First-principles data

According to MS-PBEl, TaAgSe2S (Cmc2_1, No. 36) (remark: doubtful: it includes the strain energy of another functional's geometry) has an energy of mixing from AgTaS3 and AgTaSe3 in the Cmcm structure of 8.273 meV/atom.

At the r2SCAN+SOC level, La at the Sr position (La_Sr) in Zn4Y3Sr (P4/mmm, No. 123) (1 out of 4) shows a density of states within about 0.4 eV of the Fermi level of 0.742 states/eV per atom.

At the PBEsol level, F at the O position (F_O) in diiron trioxide (Fe2O3) (R-3c, No. 167) (with 4.17% fluorine) (remark: doubtful: the cells may be in different spin or electronic states, so their differences needn't come from the stated change) shows a net spin moment of the cell of 15 μB.

At the HSE03 level, the (100) surface plane of ScBa2O4 (I4/mmm, No. 139) (10.3 Å thick film) (remark: doubtful: it includes the strain energy of another functional's geometry) shows a surface energy of 0.74 J/m2.

At the PBEsol level, the (100) surface plane of Co2RuTa (I4/mmm, No. 139) (3.7 Å thick film) shows a mean distance to the nearest neighbour of 2.389 Å, a distance between the film's outermost nuclei of 2.042 Å and a shortest distance between two atoms of 2.358 Å.

At the MS-B86bl level, the (10-10) surface plane of Al3PtY3Si2 (P-62m, No. 189) (17.8 Å thick film) (remark: doubtful: it includes the strain energy of another functional's geometry) shows a surface energy of 1.10 J/m2.

According to r2SCAN, ordered In0.8Ga0.2As0.8Sb0.2 (I-4m2, No. 119) has a volume of 28.6 Å³/atom.

At the BEEF-vdW level, NiCuCa4 (Pmn2_1, No. 31) shows a computed band gap of 0.00 eV.

At the MACE-MPA-0 (machine-learned potential) level, the (110) surface of BaSrTe2 (P4/mmm) (10.2 Å film) shows a surface energy of 0.25 J/m2.

At the PBEsol level, neutral H at an interstitial site (H_i) in PtCo2FeN (P4/mmm, No. 123) (30-atom supercell) shows a density of states within about 0.4 eV of the Fermi level of 0.913 states/eV per atom, a spin polarisation near the Fermi level of -54.57 %, a net spin moment of the cell of 35.04 μB and a largest spin moment on one atom of 2.467 μB.

According to PBEsol, ScSmGe (I4/mmm, No. 139) has a density of states within about 0.2 eV of the Fermi level of 4.168 states/eV per atom, a spin polarisation near the Fermi level of 91.29 % and a largest spin moment on one atom of 5.654 μB.

According to r2SCAN, ZnPtRuCu2 (C2, No. 5) has a density of 12.32 g/cm³, a mean distance to the nearest neighbour of 2.603 Å, a lattice constant a of 4.583 Å, a lattice constant b of 13.24 Å, a lattice constant c of 4.568 Å and a β of the conventional cell of 108.1 °.

According to BLYP, a neutral Ca vacancy defect (Vac_Ca) in calcium metagermanate (CaGeO3) (R-3, No. 148) (40-atom host supercell, chemical potentials taken from the elemental phases) (remark: doubtful: it includes the strain energy of another functional's geometry) has a formation energy of 8.42 eV.

At the PBEsol level, the (101) surface plane of Al5CoRh4 (P4/mmm, No. 123) (11.6 Å thick film) shows a surface energy of 2.89 J/m2.

At the SCAN level, Sn substituting for In in Y3InO (Pm-3m) (1 in 8) shows a density of states within about 0.4 eV of the Fermi level of 0.677 states/eV per atom.

At the HSE06 level, TiBaS4 (C2/c, No. 15) (remark: doubtful: it includes the strain energy of another functional's geometry) shows a formation energy of -1.47 eV/atom.

At the r2SCAN level, Bi at the S position (Bi_S) (site 3 of 3) in GaCd2AgS4 (Pmn2_1, No. 31) (1 out of 16) (remark: doubtful: differences from other cells or methods may come from unequal k-meshes, smearings or other settings) shows a largest spin moment on one atom of 0.253 μB.

At the HSE06 level, the (110) surface plane of Cu2PdPt (Fm-3m, No. 225) (8.4 Å thick film) (remark: doubtful: it includes the strain energy of another functional's geometry) shows a surface energy of 1.52 J/m2.

According to MS1, RuSrP (P4/nmm, No. 129) has a density of states within about 0.2 eV of the Fermi level of 0.514 states/eV per atom.

At the OFR2 level, Zr substituting for Sc in Sc3RhPt3 (R-3) (16.7% Zr) shows a density of states within about 0.4 eV of the Fermi level of 0.505 states/eV per atom.

According to PBEsol, AlB2-type plutonium diboride (remark: not the ground state) has a lattice constant a of 3.114 Å and a lattice constant c of 3.941 Å. Measurements on it find a = 3.186, c = 3.949 Å (diffraction).

At the HSE12s level, the (10-10) surface of SnGe (P63mc) (7.5 Å film, hydrogen-capped) shows a computed smallest direct gap of 1.337 eV.

At the N12-SX level, SrCu3 (R-3m) shows a density of states within about 0.2 eV of the Fermi level of 0.313 states/eV per atom and a mean Fermi velocity of 8.496 10⁵ m/s.

According to SCAN0, a neutral Mn-on-Te antisite (Mn_Te) (7-fold site) in MnK6Te4 (P6_3mc, No. 186) (44-atom supercell) (remark: doubtful) has a computed widest gap near the Fermi level of 1.074 eV and a net spin moment of the cell of 25 μB.